Calculated properties

With DFT-PBEsol, we obtain for trigonal YScGaN3 (P3m1) (cell parameters taken from YScInN3) a calculated energy gap of 0.87 eV. Calculations on tetragonal GeO (P4/nmm) with DFT (LDA) yield a calculated energy gap of 0.70 eV. Calculations on orthorhombic HfSiO4 (Cmmm) with DFT-PBE yield a calculated energy gap of 1.97 eV. In the lab, HfSiO4 (amorphous) shows a band gap of 6.0 eV. Calculations on a sheet of GeSe with GLLB-SC yield a calculated energy gap of 1.90 eV. Calculations on HfZrSe4 (P21/m) with HSE06@PBE yield a calculated energy gap of 1.47 eV. Calculations on monoclinic GeSn3O8 (C2/m) with DFT-PBEsol yield a calculated energy gap of 0.88 eV. With DFT-HSE06, we obtain for tetragonal BaPbTi2O6 (I4mm) a calculated energy gap of 3.15 eV. With r2SCAN+rVV10, we obtain for orthorhombic La2Ni2Ga3Al (Amm2) (ε_biax = +3% in the (010) plane, all other strains zero) a calculated energy gap of 0.00 eV. With HSE06@PBE, we obtain for GaAlN2 (P3m1) a calculated energy gap of 3.89 eV. Calculations on monoclinic ZnSiO3 (C2/m) (ε_[010] = -0.75%, uniaxial) with PW91 yield a calculated energy gap of 2.77 eV. With DFT-r2SCAN, we obtain for K8GaNbO8 (C2/m) a calculated energy gap of 0.00 eV. Calculations on trigonal CuAgB2C2 (P-3m1) with rev-vdW-DF2 yield a calculated energy gap of 0.00 eV. Calculations on cubic Mo6RuNi (Pm-3) with DFT-PBEsol yield a calculated energy gap of 0.00 eV. With HSEsol, we obtain for tetragonal BaSrHfZrO6 (P4/nmm) a calculated energy gap of 4.87 eV. With DFT-PBE, we obtain for monoclinic Ge3C (P2/m) a calculated energy gap of 0.00 eV. Calculations on orthorhombic ZrGeO4 (Cmmm) with DFT-HSE06 yield a calculated energy gap of 2.92 eV. Calculations on rhombohedral InGaAl2O6 (R3) (ε_biax = +2% in the (0001) plane) with DFT-PBEsol yield a calculated energy gap of 2.54 eV. Calculations on a sheet of In3GaTe4 (in-plane εxx = εyy = +1.5%) with DFT (LDA) yield a calculated energy gap of 0.93 eV. With DFT-PBE, we obtain for Ba2Ru2N3F3 (Fmm2) a calculated energy gap of 0.00 eV. Calculations on orthorhombic MnSiN2 (Pna2_1) (NSP calculation) with PBEsol+U yield a calculated energy gap of 0.00 eV. Measurements on MnSiN2 (Pna21) find a band gap of 3.5 eV (powder, diffuse reflectance). With HSEsol, we obtain for rhombohedral ScNaF4 (R-3m) (ε_[0001] = +2.4%, uniaxial) a calculated energy gap of 8.52 eV. With DFT-PBEsol, we obtain for a sheet of WSSe (-1.6% biaxial strain in its plane) a calculated energy gap of 1.73 eV. Calculations on cubic ZrSiO4 (F-43m) with DFT-PBEsol yield a calculated energy gap of 5.01 eV. As measured, ZrSiO4 (I41/amd) has a band gap of 7.1 eV (estimate from synchrotron-excited luminescence spectra). Calculations on orthorhombic AgZn2GaS4 (Pmn2_1) (cell parameters taken from AgCd2GaS4) with DFT-PBEsol yield a calculated energy gap of 1.11 eV. Calculations on monoclinic Sn4SSeTe2 (Pm) with HSE06@PBE yield a calculated energy gap of 0.54 eV. Calculations on orthorhombic InGa2PAs2 (Imm2) with GW (G₀W₀@PBE) yield a calculated energy gap of 1.20 eV. With DFT-HSE06, we obtain for cubic Cs2FeCdC6N6 (Fm-3m) a calculated energy gap of 5.65 eV. With DFT (LDA), we obtain for orthorhombic Ag4AuCuSn2 (Amm2) a calculated energy gap of 0.00 eV. Calculations on tetragonal K2Ag2SeTe (P4mm) (ε_biax = +2% in the (001) plane) with WC yield a calculated energy gap of 0.57 eV. With DFT-r2SCAN, we obtain for Ag2In (P63/mmc) (at 10 GPa) a calculated energy gap of 0.00 eV. Calculations on Cu2O (Pn-3m) (+2.4% biaxial strain in the (001) plane, other dimensions held) with HSE03 yield a calculated energy gap of 1.66 eV. When unstrained Cu2O (cuprite, Pn-3m) is measured, the band gap is 2.2 eV. With DFT-PBE, we obtain for Ga3AlN2Sb2 (Pmm2) a calculated energy gap of 0.00 eV.